C₁₆H₁₆N₂O₂ (No. 2)
functional: HSE06
calculated minimum direct energy gap: 3.44 eV
calculated band gap including spin-orbit coupling: 3.41 eV

C₆H₂₀I₄N₂O₂Pb (No. 14)
functional: r2SCAN
r²SCAN bandgap excluding SOC: 2.27 eV

SrLa2Fe2O7 (I4mm)
functional: r²SCAN+U
splitting between the top valence band and the next same-spin band: 0.01 eV

Al₂AuSr (No. 63)
functional: r2SCAN
Bader partial charge averaged over Sr sites: 1.34 e
Bader partial charge averaged over Au sites: -2.62 e
Bader partial charge averaged over Al sites: 0.64 e

RbNaFe2Cl6 (C2/c)
functional: r²SCAN+U+rVV10
average volume per atom: 27 Å3/atom

ThNa₂GeSe₄ (No. 10)
functional: r²SCAN+rVV10
Vzz at the Th nucleus: -13.5 ×10²¹ V/m²
quadrupole asymmetry parameter for thorium: 0.90
abs(CQ) for Th: 1018 MHz
maximum thorium nuclear quadrupole resonance (NQR) frequency: 273 MHz
Vzz at the Ge nucleus: 1.99 ×10²¹ V/m²
quadrupole asymmetry parameter for germanium: 0.02

MnCs₂SiS₄ (No. 70)
functional: r²SCAN+rVV10
total magnetic moment per atom: 0.0 μB/atom

CrMg₂H₆ (No. 225)
functional: r2SCAN
saturation magnetization: 0.32 T
electron spin polarisation at εF: -100 %

C₁₃H₃BBr₆F₂N₂S (No. 2)
functional: r²SCAN+rVV10 shifted to the HSE06 gap
photon energy hν at the 10 per micron onset of direct absorption: 2.09 eV
theoretical maximum power conversion efficiency of a 0.5 μm thick solar cell from direct absorption: 22.5 %

Sr4Ni (Cmce)
functional: r²SCAN+rVV10
unscreened Drude plasma energy: 1.89 eV
smallest principal Drude plasma energy ħω_p: 1.72 eV
lowest plasmon energy: 5.05 eV
−ε′/ε″ (633 nm): 0.88
solar-weighted absorptance of an optically thick sample: 35 %
daylight transmittance of a 10 nm film: 47 %

CuBiSCl₂ (No. 63)
functional: r2SCAN
ratio of bulk to shear moduli (K/G): 2.18
speed of sound (longitudinal): 3.63 km/s
shear wave velocity: 1.94 km/s
average sound speed v_avg: 2.17 km/s
T_Debye: 230 K
κL,min: 0.53 W/(m K)
experiment: mean speed of sound 1.633 km/s (orthorhombic Cmcm, ceramic, 300 K, pulse-echo ultrasound)

Ga₂Cu₃ (No. 12)
functional: r2SCAN
product of resistivity and electron mean free path along the least favourable axis: 9.94 ×10⁻¹⁶ Ω m²

Cd₂RbF₆ (No. 162)
functional: r2SCAN
real part of the relative permittivity at 633 nm: 0.15
imaginary part of the dielectric function at 633 nm: 2.4

Al₃Cu₂La (No. 63)
functional: r2SCAN
unscreened plasma frequency: 2.32 eV
RMS Fermi velocity: 3.48 ×10⁵ m/s
ρ0λ product: 34.6 ×10⁻¹⁶ Ω m²
smallest principal plasma frequency: 2.00 eV
ωp,max: 2.78 eV
resistivity × MFP along the best axis: 24.9 ×10⁻¹⁶ Ω m²

UKRbO₄ (No. 107)
functional: r²SCAN shifted to the HSE06 gap
refractive index n (λ → ∞): 1.84
optical permittivity ε_opt: 3.38
optical constant n at 589 nm: 1.88
Δn(λ → ∞): 0.020
birefringence Δn at 589 nm: 0.004
constringence: 28

SnScRbI₆ (No. 149)
functional: r²SCAN+rVV10
nearest-neighbour bond length d(Sc–I): 2.90 Å
nearest-neighbour bond length d(Sn–I): 3.15 Å
nearest-neighbour bond length d(Rb–I): 3.57 Å